compound & symmetry & functional & formation energy per atom [eV per atom] & measured \\
\hline
L12 Pd$_3$Y & - & DFT-r2SCAN & -0.88 & formation enthalpy = -316 kJ/mol (direct synthesis calorimetry) \\
HoPd5Ge & P4/mmm & DFT-r2SCAN & -0.79 & - \\
LiSH (lithium bisulfide) & Cc & r2SCAN+rVV10 & -0.87 & LiSH (phase not stated): formation enthalpy = -60.1 kcal/mol (298 K) \\
PbMoO$_4$ (lead molybdenum oxide) & I4$_1$/amd & DFT-r2SCAN & -1.93 & PbMoO4 (tetragonal, I41/a): formation enthalpy = -1053.1 kJ/mol, or -1.8191 eV/atom (298 K) \\